Formula & Space group & System & Functional & Remark & Result & observed \\
\hline
La1 Rh2 Ti2 & #139 & barium atom occupying a lanthanum lattice site (BaLa), 1 out of 5 & r²SCAN+rVV10 & - & density of electronic states g(E) within roughly 0.4 eV on either side of the Fermi level 0.880 states/eV per atom & - \\
Ga2 O7 Si2 & #12 & - & r2SCAN & - & orientationally averaged effective hole mass (harmonic average) 1.622 m₀; isotropic shear modulus μ (Hill approximation) 40.52 GPa; E$_{Hill}$ 113.5 GPa; Poisson's ratio (Hill) 0.401; longitudinal sound velocity v$_{l}$ (polycrystalline) 7.409 km/s; polycrystalline transverse sound velocity 3.015 km/s & - \\
B4N3P & Amm2 & neutral P vacancy, 64-atom cell, from the pure elements & HSE06 & doubtful: it includes the strain energy of another functional's geometry & formation enthalpy 1.5 eV & - \\
(110)-oriented Mn1 Ti1 W2 surface & #216 & film 8.6 angstroms in thickness & PBEsol & - & electron work function 4.8 eV & - \\
Br5 Li3 Tl2 & #12 & neutral bromine vacancy (VBr) (site 1 of 3), supercell size: 30 atoms & r2SCAN & - & calculated max. energy gap near E$_{F}$ 2.508 eV; calculated energy gap between occupied and unoccupied states 0.306 eV & - \\
Al9 Cu2 Pt4 & #156 & neutral platinum vacancy (VPt) (site 3 of 4), 45-atom simulation cell, with respect to the elemental phases & PBEsol & - & formation enthalpy 3.1 eV & - \\
Ca3 La1 Mg4 & #123 & neutral magnesium vacancy (VMg) (next to 4 Ca and 4 La), 32-atom simulation cell, with respect to the elemental phases & LDA & - & formation enthalpy 1.2 eV & - \\
Cu3Si & Pmmn & Ni substituting for Cu (site 1 of 2), 1 in 24 & PBEsol & - & cell parameter a 4.072 Å; unit-cell parameter b 5.089 Å; lattice parameter c 4.431 Å; average of the 12 shortest interatomic distances from the doping site 2.525 Å; per-atom volume change ΔV/V$_{0}$ -0.514 % & - \\
Cr1 Rh2 Sn1 & #139 & neutral rhodium antisite on the tin site (RhSn), supercell size: 32 atoms & PBEsol & - & spin polarization near E$_{F}$ -5.45 %; cell spin magnetic moment 2.464 μ_B; max. atomic spin moment m$_{s}$ 2.743 μ_B & - \\
SrGaTaO5 & C2/c & - & r2SCAN & - & formation energy -2.9 eV atom⁻¹ & - \\
Zr8C4N & R-3m & - & PBEsol & doubtful: the average over energy may be far from the value at the Fermi level itself, and can even change the other way & density of electronic states g(E) within roughly 0.4 eV on either side of the Fermi level 0.399 states/eV per atom & - \\
Ba2Ag2S2Se & C2/m & (001) surface, 11.9 Å film & r2SCAN & - & EA 2.8 eV & - \\
N2 S1 Se1 Te1 Y4 & #8 & - & LDA & - & orientationally averaged effective hole mass (harmonic average) 0.411 m₀ & - \\
Cu3 Ga2 Sc1 & #194 & hafnium atom occupying a scandium lattice site (HfSc), 1 out of 6 & PBEsol & - & substitution energy 0.3 eV & - \\
Ag4 Al1 Cu3 & #160 & - & PBEsol & - & density of electronic states g(E) within roughly 0.4 eV on either side of the Fermi level 0.285 states/eV per atom & - \\
Al4 Au3 Sb1 Sr2 & #115 & zinc atom occupying a gold lattice site (ZnAu) (4-fold site), 1 out of 12 & r2SCAN & - & cell parameter a 4.544 Å; lattice parameter c 10.74 Å; average of the 4 shortest interatomic distances from the doping site 2.827 Å; per-atom volume change ΔV/V$_{0}$ 0.166 % & - \\
Pd7 Ti3 & #12 & - & PBEsol & - & elastic Debye temperature θ$_{D}$ 390.0 K & - \\
CdHgZn2Te4 & Cm & (010) surface, 11.1 Å film & HSE06 & - & calculated direct gap E$_{g}$,dir 2.017 eV & - \\
Ag2 As4 Li1 Na1 Ra2 & #21 & - & PBEsol & - & density of electronic states g(E) within roughly 0.4 eV on either side of the Fermi level 0.255 states/eV per atom; isotropic shear modulus μ (Hill approximation) 30.78 GPa; E$_{Hill}$ 76.72 GPa; highest Γ-point phonon frequency of the simulation cell 311.2 1/cm; formation energy referenced to the I-4m2 phases of LiRaAgAs$_{2}$ and NaRaAgAs$_{2}$ -0.511 meV/atom; Poisson's ratio (Hill) 0.246 & - \\
(100)-oriented Cu2 Eu1 Si2 surface & #139 & film 4.0 angstroms in thickness & LDA (VWN) & - & density of electronic states g(E) within roughly 0.2 eV on either side of the Fermi level 0.930 states/eV per atom; spin polarization near E$_{F}$ 36.01 %; max. atomic spin moment m$_{s}$ 6.747 μ_B & - \\
antiferrodistortive SrTiO$_{3}$ & - & - & TASK & - & calculated max. energy gap near E$_{F}$ 2.805 eV; calculated energy gap between occupied and unoccupied states 2.805 eV & band gap = 3.22 eV (perovskite, single crystal, 8 K, photoluminescence) \\
ScFeSi & I4/mmm & - & MACE-MPA-0 (machine-learned potential) & - & frequency of the lowest Γ-point optical mode (negative values denote imaginary frequencies) 154.9 1/cm & - \\
Si6 V2 W1 & #21 & neutral tungsten antisite on the vanadium site ($\mathrm{W_{V}}$), supercell size: 36 atoms & PBEsol & - & density of electronic states g(E) within roughly 0.4 eV on either side of the Fermi level 0.386 states/eV per atom & - \\
In2 Se6 Ta3 & #5 & neutral indium vacancy (VIn), supercell size: 33 atoms & PBEsol & - & density of electronic states g(E) within roughly 0.4 eV on either side of the Fermi level 0.394 states/eV per atom & - \\
Pb1 S1 Se1 Sn1 & #6 & - & rVV10 & - & formation energy -0.6 eV atom⁻¹ & - \\
Ti4RhPd & P4/mmm & - & HSE12s & - & density of electronic states g(E) within roughly 0.2 eV on either side of the Fermi level 0.483 states/eV per atom & - \\
(010)-oriented Ir1 P1 Zr2 surface & #11 & film 3.8 angstroms in thickness & r2SCAN & - & E$_{surf}$ 1.9 J m-2 & - \\
Au1 Ni2 Zn1 & - & (100) thin film, thickness ≈ 8 Å, indices referred to the ordered cell, Cu substituted for the outermost Au & PBEsol & - & density of electronic states g(E) within roughly 0.2 eV on either side of the Fermi level 0.998 states/eV per atom; spin polarization near E$_{F}$ -17.12 %; max. atomic spin moment m$_{s}$ 0.105 μ_B & - \\
O1 Si3 Ti5 & #193 & zirconium atom occupying a titanium lattice site (ZrTi) (8-fold site), 3.33% Zr doping & PBEsol & - & density of electronic states g(E) within roughly 0.4 eV on either side of the Fermi level 0.547 states/eV per atom & - \\
(010)-oriented Ru2 V3 W1 surface & #65 & film 6.4 angstroms in thickness & LDA & doubtful: it includes the strain energy of another functional's geometry & E$_{surf}$ 3.4 J m-2 & - \\
Cd1 Pb2 Se1 Te2 & #156 & - & optPBE-vdW & - & calculated max. energy gap near E$_{F}$ 0.414 eV; calculated energy gap between occupied and unoccupied states 0.414 eV & - \\
Pb2CdS3 & Imm2 & - & SCAN+rVV10 & doubtful: it includes the strain energy of another functional's geometry & formation energy -0.6 eV atom⁻¹ & - \\